- LaReBeB3 (Cmmm): r²SCAN bulk modulus B0 178 GPa
- TlF (Pm-3m): r²SCAN V/N 19 Å³ per atom [experimental value: TlF (Pma2): volume 21.63 Å³/atom (diffraction)]
- RbSc2Hf4B10O2 (P-6m2): r²SCAN V/N 11 Å³ per atom
- Cs2AsSe2 (C2/m): r2SCAN+rVV10 V/N 38 Å³ per atom
- Zn3Ga3O8 (R-3m), neutral Va(O), O-rich: r²SCAN defect formation energy 0.7 eV
- Tb2OSeF2 (P6_3/m): r²SCAN bulk modulus B0 100 GPa
- Mn3Fe10Au3N14 (R-3m), (0001) surface, slab: large: r²SCAN r²SCAN adsorption energy of COOH -1.42 eV, r²SCAN adsorption energy of HCOO -0.55 eV, r2SCAN adsorption energy difference (COOH minus HCOO) -0.87 eV
- Li2H3IO6 (Cm): r2SCAN+D4 bulk modulus B0 54 GPa